First-principles data

GGA-PBE run on paraelectric LN (R-3c) finished: theoretical band gap = 2.32 eV; vs measured: LiNbO3 (R3c): optical gap = 3.78 eV (single crystal, indirect, non-reduced crystal, optical absorption)
r²SCAN+rVV10 run on PtZrS2Se2 (P-3m1) finished: theoretical direct band gap = 0.961 eV
r²SCAN run on CrAg5F8 (R-3m) finished: largest local magnetic moment (spin contribution) = 2.880 μB
DFT-LDA run on MnSe2 (Pa-3) finished: net spin moment = 0.34 μB per atom; vs measured: MnSe2 (P-3m1): saturation moment per atom = 1.3 μB (monolayer, film, approximate, MBE-grown on GaSe-seeded GaAs)
r²SCAN run on NiPt2Co2Fe5 (P4/mmm), +1% uniaxial strain along [110] finished: net spin moment = 1.97 μB per atom
GGA-PBEsol run on TiWO5 (Pmn21) finished: cell volume per atom = 13.0 Å³ per atom
r²SCAN run on Al2Nb3Ti3C4 (P3m1) finished: density = 5.546 g/cm^3, nearest-neighbor distance averaged over all atoms = 2.261 Å, unit cell dimension a = 3.110 Å, c-axis length = 18.75 Å, mean distance between the Nb site and its first-shell neighbors = 2.199 Å
GGA-PBE run on MoHf3N2 (Amm2), +3.6% uniaxial strain along [001] finished: cell volume per atom = 14.9 Å³ per atom
PET-OMat-S (machine-learned potential) run on tetragonal RuNb, at 3 GPa finished: cell volume per atom = 15.9 Å³ per atom; vs measured: RuNb (P4/mmm) at ambient pressure: volume = 15.88 Å³/atom (diffraction)
HSE06@PBE run on Al4GaInAs6 (C222), -1.2% biaxial strain in the (001) plane finished: theoretical direct band gap = 1.964 eV
GGA-PBEsol run on NbAs (niobium monoarsenide) (I4_1md) finished: elastic tensor component C44 = 75.92 GPa, isotropic Poisson ratio (VRH) = 0.282, aggregate compressional wave velocity V_P = 5.969 km s⁻¹, S-wave velocity of the polycrystalline material = 3.289 km s⁻¹, Debye temperature from elastic wave velocities = 421.4 K; vs measured: Debye temperature = 450 K (Weyl semimetal phase, single crystal, calorimetric, thermal relaxation calorimetry)
PET-OMat-S (machine-learned potential) run on spinel CdY2Se4 (Fd-3m) finished: bulk elastic modulus = 51 GPa
r²SCAN run on Ni (Fm-3m), -2.25% uniaxial strain along [110], other dimensions held finished: N(E) within ~0.2 eV of E_F = 1.254 states/eV per atom, mean Fermi velocity ⟨v_F⟩ = 3.500 10⁵ m/s, near-E_F spin polarization = -77.20 %, largest local magnetic moment (spin contribution) = 0.708 μB; vs measured: unstrained Ni (fcc, Fm-3m): ordered moment = 0.6 μB (for Ni, 0 K, neutron diffraction)
GGA-PBEsol run on Mn2BaSb2 (I4/mmm), on the lattice of BaMn2As2 finished: net spin moment = 0.00 μB per atom
PET-OMAD-S (machine-learned potential) run on HfZrO4 (Pc), -1.6% biaxial strain in the (001) plane finished: frequency of the lowest Γ-point optical mode (negative values denote imaginary frequencies) = 125.1 1/cm
GGA-PBEsol run on Al2NiCo (Pm), -0.8% biaxial strain in the (001) plane finished: unit cell dimension a = 4.276 Å, unit-cell parameter b = 2.744 Å, c-axis length = 8.128 Å, density = 5.994 g/cm^3, nearest-neighbor distance averaged over all atoms = 2.414 Å, minimum distance from Co to its nearest neighbors = 2.354 Å